First-principles data

At the MACE-MPA-0 (machine-learned potential) level, ordered W0.5Mo0.5N (space group Pmm2, #25) (remark: without LO-TO splitting) shows a highest-frequency Γ mode without LO–TO splitting of 631 cm-1. According to optB86b-vdW, MnFeCo2Ni4 (space group Pmm2, #25) has a total magnetic moment per atom of 1.35 μB per atom. At the PBE+U level, Ca2Cu2VO5 (space group Cmmm, #65) shows a formation enthalpy of -2.07 eV/atom. According to PBE0, rock salt BaSe (+3.6% uniaxial strain along [111], other dimensions held) has a computed bandgap of 3.54 eV. Experimentally, unstrained BaSe (Fm-3m) has a band gap of 3.58 eV. According to MACE-MPA-0 (machine-learned potential), CoNiB2 (space group P4/mmm, #123) has a B_0 of 364 GPa. According to MACE-MPA-0 (machine-learned potential), In2Ga3As5 (space group I-4m2) (+2.25% uniaxial strain along [110]) has an E_strained − E_unstrained of 1.620 meV/atom and a stress along the uniaxial loading direction (positive for tension) of 0.931 GPa. At the PBE level, Sc2ZrHfO7 (space group Cmc21, #36) shows an average volume per atom of 13.3 Å^3/atom. At the PBE+U level, ScCrWO6 (space group P321, #150) shows a total magnetic moment per atom of 0.33 μB per atom. At the LDA level, ordered Sc0.5Al0.5N (space group P4/mmm, #123) (+2% biaxial strain in the (110) plane) (remark: doubtful) shows a direction-averaged optical dielectric constant of 9.884. According to PBE, ZrNbMo2N4 (space group P2/m, #10) has a mean density of states in a window of roughly ±0.2 eV centred on E_F of 0.322 states/eV per atom. At the PET-OMat-S (machine-learned potential) level, α-cristobalite-like CO2 shows a minimum optical phonon frequency ω_min at the Γ point (imaginary modes negative) of 158.3 cm-1. At the PBEsol level, HfTaV2Si4 (space group Pmmm, #47) shows an average volume per atom of 14.5 Å^3/atom. At the PBEsol level, ZrHfSiO6 (space group P2, #3) (at 0.5 GPa) (remark: doubtful) shows a hole conductivity effective mass (directional harmonic mean) of 2.361 mₑ. According to r2SCAN+rVV10, defect chalcopyrite CdGa2Te4 (remark: doubtful: it includes the strain energy of another functional's geometry) has a formation enthalpy of -0.43 eV/atom. At the vdW-DF-cx level, TaNbCN (space group P-6, #174) (remark: doubtful: it includes the strain energy of another functional's geometry) shows a formation enthalpy of -0.81 eV/atom. At the PBE+D3(BJ) level, Sn2GeSe6 (space group C2/m, #12) (+2.4% biaxial strain in the (001) plane) shows a computed bandgap of 0.00 eV. According to r2SCAN, a sheet of CdBrI (-0.8% biaxial strain in its plane) has a computed bandgap of 3.07 eV. According to PBE, LaLuO3 (space group P3m1, #156) (+1.6% uniaxial strain along [0001]) has a static dielectric constant κ of 24.3. When unstrained LaLuO3 (perovskite, Pnma) is measured, the static permittivity is 22 (single crystal). At the PBEsol level, SrIn2P2 (space group P63/mmc) (-3% uniaxial strain along [0001]) shows an average Poisson strain of 0.725 %. According to PBE, Ir (+1.5% biaxial strain in the (111) plane, other dimensions held) has a mean density of states in a window of roughly ±0.2 eV centred on E_F of 1.002 states/eV per atom, a mean carrier speed at the Fermi energy of 7.379 10⁵ m/s, an E_strained − E_unstrained of 16.32 meV/atom and an avg. in-plane stress (+ = tension) of 11.61 GPa. At the PBE level, B2NAs (space group P3m1, #156) (remark: doubtful) shows a mean density of states in a window of roughly ±0.2 eV centred on E_F of 0.039 states/eV per atom. According to LDA, vacancy-ordered double perovskite Rb2TeCl6 (space group Fm-3m) (-3.6% biaxial strain in the (001) plane, other dimensions held) has a hole conductivity effective mass (directional harmonic mean) of 1.055 mₑ, an E_strained − E_unstrained of 17.14 meV/atom and an avg. in-plane stress (+ = tension) of -2.554 GPa. According to MEAM (force field), 4H-SiC (-2% uniaxial strain along [0001]) has an E_strained − E_unstrained of 7.522 meV/atom and a stress along the uniaxial loading direction (positive for tension) of -11.63 GPa. According to PET-MAD-S 1.6 (machine-learned potential), BaSrNiAsO6 (space group F-43m, #216) (+1% uniaxial strain along [001]) has an average volume per atom of 11.7 Å^3/atom.